DFT results

S [P2_1/c] | r2SCAN+D4 | volume per atom: 25 A^3/atom [experiment: S (Fddd): volume = 25.76 Å³/atom (298 K, diffraction)]
CoFeSiTi2 [Cm] | r2SCAN meta-GGA | volume per atom: 13 A^3/atom
AgBr3Ge [P1] | r2SCAN+rVV10 | volume per atom: 28 A^3/atom
LiN4VY2 [P2_1], spin-unpolarized | r2SCAN meta-GGA | volume per atom: 14 A^3/atom
HgZn2Te3 [Cc] | r2SCAN+rVV10 | volume per atom: 30 A^3/atom
Mn7Ge [Imm2] | r2SCAN meta-GGA | volume per atom: 14 A^3/atom
AgCuPdO2 [P2] | r2SCAN meta-GGA | volume per atom: 13 A^3/atom
Bi4Te5 [P-3m1] | r2SCAN+rVV10 | volume per atom: 35 A^3/atom
CdFr2MgNd2Po6 [P3m1] | r2SCAN+rVV10 | volume per atom: 42 A^3/atom
Cs2SrTe2 [Ibam] | r2SCAN meta-GGA | volume per atom: 54 A^3/atom
Sn3SiO5 [P2/c] | r2SCAN+rVV10 | volume per atom: 15 A^3/atom
FeHMnO3 [Pbca] | r2SCAN+U+rVV10 | volume per atom: 10 A^3/atom
BiO5Ti2 [P-1] | r2SCAN+U+rVV10 | volume per atom: 13 A^3/atom
AuMnPTi [Pmm2] | r2SCAN+rVV10 | volume per atom: 16 A^3/atom
C5MnTi4 [I4/m] | r2SCAN meta-GGA | volume per atom: 10 A^3/atom
InO4RhSr [Pnma] | r2SCAN meta-GGA | volume per atom: 12 A^3/atom
FeIn2Te4 [Cm] | r2SCAN+rVV10 | volume per atom: 34 A^3/atom
Sr2YMn2FeO9 [P-3c1] | HSE06 hybrid DFT | volume per atom: 11 A^3/atom
GaInNi2O5 [Pbam] | r2SCAN+U | volume per atom: 10 A^3/atom
Ag3LaNi2Sb4 [Cm], spin-unpolarized | r2SCAN+rVV10 | volume per atom: 21 A^3/atom
Bi2Sb [C2/m] | r2SCAN+rVV10 | volume per atom: 34 A^3/atom
Te6Ti5 [C2/m] | r2SCAN+rVV10 | volume per atom: 24 A^3/atom
CoCuFeNiO4 [P2_1/m] | r2SCAN+U | volume per atom: 10 A^3/atom
MoO6YZn2 [P1] | r2SCAN meta-GGA | volume per atom: 12 A^3/atom